DFT results

optB88-vdW run on Ca2OS (space group R-3m) finished: B_0 = 79 GPa
DFT-PBEsol run on perovskite KZnF3 finished: B_0 = 81 GPa [expt.: bulk modulus 77.6 GPa (from measured elastic constants)]
rVV10 run on Sr2GeI6 (space group R-3m) finished: B_0 = 16 GPa
PET-OMAD-S (machine-learned potential) run on cotunnite-type PbBr2 finished: B_0 = 20 GPa
PET-OMat-S (machine-learned potential) run on BaTiNiAs2 (space group I-4m2) finished: B_0 = 60 GPa
DFT (r2SCAN) run on t-ZrO2 finished: B_0 = 191 GPa [expt.: ZrO2 (phase not stated): bulk modulus 212 GPa]
EAM (force field) run on W3Mo5 (space group P-4m2) finished: B_0 = 298 GPa
DFT-PBEsol run on β′-TiCu4 finished: B_0 = 163 GPa
DFT-PBEsol run on Li5AlO4 (space group P2/m) finished: B_0 = 112 GPa
PET-OMat-S (machine-learned potential) run on NiCu3Mg2 (space group P-3m1) finished: B_0 = 86 GPa
DFT (r2SCAN) run on Fr2Na3ICl4 (space group Cm) finished: B_0 = 15 GPa
WC run on Li3F2Cl (space group P-3m1) finished: B_0 = 48 GPa
PET-OMat-S (machine-learned potential) run on Mo8FeW (space group P-1) (remark: not the ground state) finished: B_0 = 229 GPa
B3LYP run on RbCl2F (space group P4/mmm) finished: B_0 = 16 GPa
PET-OMat-S (machine-learned potential) run on Y2AgSn (space group Fm-3m) finished: B_0 = 63 GPa
DFT-PBEsol run on K2HfWO6 (space group Fm-3m) finished: B_0 = 184 GPa
PET-MAD-S 1.6 (machine-learned potential) run on BaRaPd2O6 (space group P3m1) finished: B_0 = 73 GPa
DFT-PBEsol run on MgAgPdAu (space group Pmmm) finished: B_0 = 131 GPa
hybrid DFT (HSE06) run on NaLaTe2 (space group R-3m) finished: B_0 = 28 GPa
GFN1-xTB (tight binding) run on WMoS2Se2 (space group P-6m2) (remark: doubtful: it relaxed to a cell whose proportions differ from the given one's by over 8%) finished: B_0 = 54 GPa
DFT-PBEsol run on Cs3RbPd2Te2Se2 (space group P1) finished: B_0 = 25 GPa
DFT (r2SCAN) run on AlGa3Te6 (space group P1) finished: B_0 = 26 GPa
PET-OMat-S (machine-learned potential) run on ZnPt2In (space group Pmm2) finished: B_0 = 151 GPa
MACE-MPA-0 (machine-learned potential) run on Lu2Ga (space group I4/mmm) finished: B_0 = 57 GPa
PET-MAD-S 1.6 (machine-learned potential) run on Li2Cu2SeTe (space group P-6m2) finished: B_0 = 45 GPa
PET-OMAD-S (machine-learned potential) run on RhAl3 (space group Cmcm) finished: B_0 = 129 GPa
DFT-PBEsol run on HfNb2AlC4 (space group Pmmm) finished: B_0 = 273 GPa
DFT-PBEsol run on InAl2NAs2 (space group Cm) finished: B_0 = 86 GPa
DFT-PBEsol run on InAl5N6 (space group P31m) finished: B_0 = 190 GPa
DFT-PBEsol run on AlIn3Te4 (space group Pm-3m) finished: B_0 = 53 GPa
DFT-PBEsol run on IrPtGe4 (space group P4/mmm) finished: B_0 = 148 GPa
DFT (r2SCAN) run on CuNbAl2 (space group P4/mmm) finished: B_0 = 148 GPa